According to DFT (r2SCAN), AsHf4Te3 (P-6m2) has a formation enthalpy of -0.84 eV atom⁻¹. At the DFT (r2SCAN) level, O6SrV2 (Cc) (nonmagnetic calculation) shows a formation enthalpy of -2.77 eV atom⁻¹. At the DFT-PBE level, Cs3KAu4 (Pm-3m) shows a formation enthalpy of -0.28 eV atom⁻¹. According to r²SCAN+rVV10, O12S3V2 (P1) has a formation enthalpy of -1.77 eV atom⁻¹. At the DFT (r2SCAN) level, C2Na2 (I4/mmm) shows a formation enthalpy of 0.17 eV atom⁻¹. Measurements on C2Na2 (I41/acd) find a formation enthalpy of 17.16 kJ/mol (powder, 298.15 K, National Bureau of Standards selected value from thermochemical measurements). According to r²SCAN+U, CoF8Si (P-43m) has a formation enthalpy of -2.51 eV atom⁻¹. At the DFT-PBE level, Dy2Rh3Si (R-3m) shows a formation enthalpy of -0.96 eV atom⁻¹. According to r²SCAN+rVV10, CsSbSr (P4/nmm) has a formation enthalpy of -1.00 eV atom⁻¹. At the DFT (r2SCAN) level, Li3AsSe4 (I-42m) shows a formation enthalpy of -0.83 eV atom⁻¹. At the r²SCAN+U level, Ni7O11V2 (Cm) shows a formation enthalpy of -1.55 eV atom⁻¹. According to DFT (r2SCAN), Li2SiAs2 (C2/c) has a formation enthalpy of -0.50 eV atom⁻¹. According to r²SCAN+U+rVV10, BrFeI5La (P1) has a formation enthalpy of -1.02 eV atom⁻¹. At the r²SCAN+rVV10 level, As3Sb (R3) shows a formation enthalpy of 0.05 eV atom⁻¹. At the rev-vdW-DF2 level, Br5RbTl4 (P4/mmm) shows a formation enthalpy of -1.04 eV atom⁻¹. According to DFT-PBE, B2NiO6Ti (R-3) has a formation enthalpy of -2.21 eV atom⁻¹. At the DFT-PBE level, AuPd8 (I4/mmm) shows a formation enthalpy of -0.02 eV atom⁻¹. According to DFT (r2SCAN), GeLa3N (P4/mmm) has a formation enthalpy of -0.97 eV atom⁻¹. At the DFT (r2SCAN) level, NiP2Rb2 (Immm) shows a formation enthalpy of -0.49 eV atom⁻¹. At the r²SCAN+U level, Ni2O3 (Cc) shows a formation enthalpy of -0.88 eV atom⁻¹. When Ni2O3 (phase not stated) is measured, the formation enthalpy is -487 kJ/mol (298 K). At the r²SCAN+U+rVV10 level, Bi2FeMnO6 (Pm) shows a formation enthalpy of -1.58 eV atom⁻¹. According to hybrid DFT (HSE06), ordered AgBr0.5Cl0.5 (P3m1) has a formation enthalpy of -0.57 eV atom⁻¹. At the r²SCAN+U level, AgF3Ni (Cmmm) shows a formation enthalpy of -1.85 eV atom⁻¹. At the hybrid DFT (HSE06) level, ordered Cs0.5Rb1.5O (R-3m) shows a formation enthalpy of -0.85 eV atom⁻¹. At the DFT-PBE level, OsPTi (Pnma) shows a formation enthalpy of -0.86 eV atom⁻¹.